First-principles data

Crystal & Symmetry & System & observed & Theory & Remark & Result \\
\hline
VMoS2Se2 & P3m1 & - & - & PBE & - & density of states N(E) averaged over approximately E$_F$ ± 0.2 eV 0.294 states/eV per atom; spin polarization P close to the Fermi level -37.75 %; largest local spin magnetic moment μ$_{spin}$ 0.697 μB \\
AlB$_3$P$_4$ & #215 & - & - & GW (G0W0 from PBE) & - & calculated E$_{gap}$ 1.6 eV \\
Hg$_3$Zn$_3$SSe$_5$ & #156 & - & - & PBEsol & - & V/N 25 Å3/atom \\
PbSrSn$_2$O$_6$ & #121 & - & - & MACE-MPA-0 (machine-learned potential) & - & V/N 14 Å3/atom \\
Pb4SSe2Te & P3m1 & on the lattice of Hg4SSe2Te & - & PBE & - & density of states N(E) averaged over approximately E$_F$ ± 0.2 eV 0.406 states/eV per atom \\
YAlN$_2$ & #123 & - & - & PET-MAD-S 1.6 (machine-learned potential) & - & shear modulus (VRH average) 139.4 GPa; VRH-averaged elastic modulus E 330.4 GPa; stiffness matrix element C11 367.7 GPa; stiffness matrix element C12 66.66 GPa; stiffness matrix element C13 87.52 GPa; stiffness matrix element C33 356.1 GPa \\
GaSc$_3$O$_6$ & #146 & +2% equibiaxial strain in (0001), other strain components zero & - & PET-OMAD-S (machine-learned potential) & - & energy difference ΔE with respect to the unstrained lattice 12.58 meV per atom; mean in-plane stress (negative in compression) 8.755 GPa \\
platinum digermanide & #58 & - & volume = 17.39 Å³/atom (diffraction) & PET-MAD-S 1.6 (machine-learned potential) & - & V/N 18 Å3/atom \\
In$_2$CO & #160 & - & - & rSCAN & doubtful: it includes the strain energy of another functional's geometry & E$_{form}$ -0.2 eV/atom \\
ordered Hf$_{0.5}$Zr$_{0.5}$O$_2$ & #115 & under biaxial strain of -3% in the (100) plane & - & PBEsol & - & V/N 11 Å3/atom \\
AuGa$_3$ & #223 & at p = 5 GPa & - & vdW-DF-cx & - & V/N 17 Å3/atom \\
ordered Sn$_{0.5}$Ge$_{0.25}$Si$_{0.25}$O$_2$ & #65 & - & - & LDA & - & harmonic mean of the directional hole effective masses 1.365 m0 \\